Simulation summary

Measurements on TlI (Cmcm) find a Debye temperature of 103 K (polycrystal, calorimetric, specific heat at 1.7-20 K). Calculations on CsCl-type thallium iodide [Pm-3m, #221] with PBE yield an elastic constant C44 of 4.58 GPa, a Poisson's ratio (Hill average) of 0.326, a longitudinal speed of sound in a polycrystal of 1.913 km/s, a transverse speed of sound in a polycrystal of 0.972 km/s and an elastic Debye temperature of 95.49 K.
Calculations on Mg2Zn3O5 [Imm2] (+1% biaxial strain in the (001) plane, other dimensions held) with LDA yield a hole mass (harmonic mean over directions) of 1.226 m_e.
Calculations on a 2D form of HfSiTe (hafnium silicon telluride) with r2SCAN yield a lattice constant a of 3.648 Å, a mean distance to the nearest neighbour of 2.763 Å, a height between the outermost atoms of 6.970 Å, a shortest distance from Hf to its first shell of neighbours of 2.776 Å and a longest distance from Hf to its first shell of neighbours of 2.931 Å.
With PET-OMAD-S (machine-learned potential), we obtain for ZrSn3Se8 [R-3m, #166] a shear modulus (Hill average) of 21.33 GPa, a Young's modulus (Hill average) of 52.93 GPa, an elastic constant C11 of 67.63 GPa, an elastic constant C12 of 20.73 GPa, an elastic constant C13 of 16.33 GPa and an elastic constant C33 of 64.63 GPa.
When unstrained Se (P3221) is measured, the smallest direct gap is 1.95 eV (at an unstated temperature). With HSE06, we obtain for trigonal selenium [P3221, #154] (+0.8% biaxial strain in the (10-10) plane) a theoretical smallest direct gap of 1.056 eV.
Calculations on Cs2CuCoF6 [Fm-3m, #225] with PBEsol yield a mean distance to the nearest neighbour of 2.219 Å, a lattice constant a of 8.371 Å and a mean distance from the Cu site to its 6 nearest neighbours of 2.171 Å.
Experiment gives SiC (P63mc) an electron mass of 0.36 m_e (4H, 300 K). With TPSS, we obtain for 4H-silicon carbide [P63mc, #186] an electron effective mass of 0.35 m_e.
Calculations on Ti4CoAl7 [Pmmm, #47] with r2SCAN (remark: not the ground state) yield a magnetic moment of 0.16 μB/atom.
Calculations on SiSBr2 [C2/m] with vdW-DF yield a density of states within about 0.2 eV of the Fermi level of 0.382 states/eV per atom.
Calculations on GdIrSi3 [I4mm, #107] with PBEsol yield a theoretical band gap of 0.00 eV.
Calculations on Cd2AsBr [P3m1] with PBE+D3(BJ) yield a volume of 30.9 Å³/atom.
With PBEsol, we obtain for thortveitite-type magnesium pyroarsenate [C2/m, #12] a mean electronic relative permittivity of 3.249 and a long-wavelength refractive index (mean over directions) of 1.803.
With r2SCAN, we obtain for L10 NiPd [P4/mmm] a magnetic moment of 0.60 μB/atom.
With LDA, we obtain for zinc-blende CdTe [F-43m] (-4.5% uniaxial strain along [111], other dimensions held) an energy relative to the unstrained cell of 15.84 meV/atom and a uniaxial stress, positive in tension of -3.401 GPa.
With LDA, we obtain for PdCrO2 [C2/m] (-3% uniaxial strain along [010]) (remark: doubtful: the average over energy may be far from the value at the Fermi level itself, and can even change the other way) a density of states within about 0.4 eV of the Fermi level of 0.441 states/eV per atom.
Calculations on La2ScAlO6 [P4/mmm, #123] (on the lattice of La2GaAlO6) with PBE yield a mean distance to the nearest neighbour of 2.048 Å and a mean distance from the Sc site to its 6 nearest neighbours of 1.972 Å.
Calculations on HfNiSi [F-43m] (-0.75% biaxial strain in the (001) plane) with HSE06 yield a theoretical band gap of 0.82 eV.
With PBEsol, we obtain for wolframite-type manganese tungstate an electron effective mass of 1.66 m_e.
With PBEsol, we obtain for LiZn3B [P6/mmm] (at 6 GPa) a theoretical band gap of 0.00 eV.
Calculations on a 2D form of ordered PbS0.5Se0.5 (-1% uniaxial strain in its plane, at right angles to a shortest lattice vector) with HSE06@PBE (remark: doubtful) yield an electron affinity of 2.91 eV.
With PBE+U, we obtain for CaMn3Sn4O12 [Im-3] a formation energy of -2.16 eV/atom.
With PBE, we obtain for SnSi2Ge3 [Imm2] (-1.2% biaxial strain in the (001) plane) a volume of 24.0 Å³/atom.
Experiment gives Mo3TlTe3 (P63/m) a volume of 25.20 Å³/atom (diffraction). With PBEsol, we obtain for Mo3TlTe3 [P63/m, #176] a volume of 24.9 Å³/atom.
With PET-OMat-S+D3(BJ) (machine-learned potential), we obtain for chalcopyrite CuAlS2 [I-42d] (+2% uniaxial strain along [001]) an energy relative to the unstrained cell of 1.287 meV/atom and a uniaxial stress, positive in tension of 1.171 GPa.
When TiCo3 (Pm-3m) is measured, the volume is 11.38 Å³/atom (diffraction). With EAM (force field), we obtain for L12 TiCo3 [Pm-3m, #221] a volume of 12.6 Å³/atom.
With PBE, we obtain for Hf2Co21B6 [Fm-3m, #225] a magnetic moment of 0.67 μB/atom.
With Stillinger-Weber (force field), we obtain for ordered Cd0.5Zn0.5S0.125Te0.875 [Cm, #8] a lowest optical phonon at the zone centre (negative if imaginary) of 45.56 cm⁻¹.
With TPSS, we obtain for V2O3 (vanadium sesquioxide) [R-3m, #166] (at 8 GPa) a density of states within about 0.2 eV of the Fermi level of 0.326 states/eV per atom.
With TPSS, we obtain for GeSb2Se2Te2 [R-3m, #166] (remark: doubtful: it includes the strain energy of another functional's geometry) a formation energy of 0.02 eV/atom.
Calculations on ScNbC2 [P4/mmm, #123] with r2SCAN yield a volume of 11.7 Å³/atom.
Calculations on Zn7S4Se3 [R3m, #160] (R3m order with 14% unlike pairs) with PBE yield a formation energy of -0.75 eV/atom.
With PW91, we obtain for Mg2ScV [Pmmm, #47] (no spin) a theoretical band gap of 0.00 eV.